DFT results

Crystal & Space group & Case & Method & E_vac − E_VBM [eV] & observed \\
\hline
InScO3 & C2/m & (100) surface, 5.8 Å film & vdW-DF-C09 & 6.0 & - \\
GaAs (gallium monoarsenide) & - & (110) facet, film 4.1 angstroms in thickness & r2SCAN+D3(BJ)+SOC & 5.5 & ionisation energy 5.48 eV (single crystal, (110) face, 1x1 surface) \\
trigonal ordered Ga0.5Al0.5As0.5Sb0.5 (11-20) & P3m1 & film 6.2 angstroms in thickness & HSE06@PBE & 5.4 & - \\
In2AlN3 & - & slab model of the (100) surface, thickness: approx. 10 Å, indexing: ordered cell, substitution: Sb for outermost In & DFT-PBEsol & 5.0 & - \\
orthorhombic ordered Sn0.25Si0.75 (010) & Fmm2 & H-terminated 9.6 Å slab & RPBE & 4.4 & - \\
orthorhombic ordered Al0.5Ga0.5P0.5As0.5 (010) & Pmc2_1 & film 6.8 angstroms in thickness & DFT-PBEsol & 5.2 & - \\
monoclinic ordered YGa0.5Al0.5N2 (010) & Cm & film 8.7 angstroms in thickness & DFT-r2SCAN & 3.6 & - \\
monoclinic Ga2S3 & Cc & (010) surface, 12.8 Å film & HSE06@PBE & 6.6 & - \\
SiO2 (silicon(IV) oxide) & - & slab model of the (110) surface, ca. 12 Å thick, outermost oxygen exchanged for sulfur & DFT (LDA) & 7.2 & - \\
orthorhombic caesium lead bromide (010) & - & film 9.1 angstroms in thickness & PBEsol+D3(BJ) & 5.9 & CsPbBr3 (orthorhombic perovskite, Pnma): ionisation energy 5.3 eV (polycrystalline film, measured in air, photoelectron spectroscopy in air) \\
trigonal GaAl2AsSb2 (11-20) & P3m1 & film 6.4 angstroms in thickness & revPBE & 4.8 & - \\
monoclinic GaAlS3 (100) & C2/m & film 7.6 angstroms in thickness & HSE06@PBE & 6.7 & - \\
CsRbO2 & Imm2 & (100) surface, 8.4 Å film & HSE06@PBE & 3.2 & - \\
trigonal SnO2 (tin(IV) oxide) & P3_121 & (0001) facet, film 10.6 angstroms in thickness & DFT-PBE & 7.5 & SnO2 (rutile, P42/mnm): ionisation energy 8.5 eV \\
alpha-platinic oxide & P6_3mc & two-dimensional structure, thickness 1 layer & PBE0@PBE & 8.6 & - \\
hexagonal TiO2 (titanium(IV) oxide) & P6_222 & (10-11) facet, film 3.9 angstroms in thickness & HSEsol & 8.6 & TiO2 (phase not stated): ionisation energy 7.3 eV \\
orthorhombic ordered Ga0.2Al0.8Sb (100) & Imm2 & film 4.4 angstroms in thickness & DFT-HSE06 & 5.6 & - \\
ZrO2 & P42/nmc & (100) surface, 10.7 Å film & HSE06@PBE & 6.8 & - \\
Nb2O5 (diniobium pentoxide) & - & neutral O vacancy defect (VO) (site 1 of 5) in a sheet, supercell of 28 atoms & DFT-PBE & 6.5 & - \\
zincospiroffite (Zn2Te3O8) & - & (001) facet, film 17.3 angstroms in thickness & SCAN & 6.1 & - \\
wurtzite aluminium arsenide (10-10) & - & film 10.5 angstroms in thickness & PBE+D3(BJ) & 5.3 & AlAs (F-43m): ionisation energy 6 eV \\
romarchite (tin(II) oxide) & - & two-dimensional structure, thickness 1 layer & DFT (LDA) & 5.7 & SnO (P4/nmm): ionisation energy 4.65 eV (film, p-type, measured in air, photoelectron spectroscopy in air) \\
cubic ordered Si0.5Sn0.5 (110) & F-43m & H-terminated 8.5 Å slab & DFT-PBE & 4.6 & - \\
orthorhombic Th2CeO6 (001) & Immm & film 11.7 angstroms in thickness & DFT-PBEsol & 4.5 & - \\
θ-Al2O3 & C2/m & (100) surface, 11.6 Å film & revPBE & 6.8 & - \\
trigonal ordered In0.75Al0.25N (11-20) & P3m1 & film 6.9 angstroms in thickness & DFT-PBE & 5.4 & - \\
trigonal ordered In0.5Ga0.5N (11-20) & P3m1 & film 5.1 angstroms in thickness & DFT-PBE & 5.3 & - \\
orthorhombic ordered AlP0.6As0.4 (010) & Imm2 & film 9.8 angstroms in thickness & DFT-PBEsol & 5.6 & - \\
trigonal AlGa2As3 (11-20) & P3m1 & film 6.0 angstroms in thickness & DFT (LDA) & 5.2 & - \\
trigonal ordered Si0.5Ge0.5 (11-20) & P-3m1 & H-terminated 7.9 Å slab & DFT-HSE06 & 5.2 & - \\
rhombohedral Pb4SnSe4Te (11-20) & R3m & film 4.3 angstroms in thickness & DFT-PBE & 4.6 & - \\
GaSe & P-6m2 & sheet, 3 layers & r2SCAN+D3(BJ) & 5.6 & GaSe (P-6m2): ionisation energy 5.4 eV (ultraviolet photoemission in ultrahigh vacuum) \\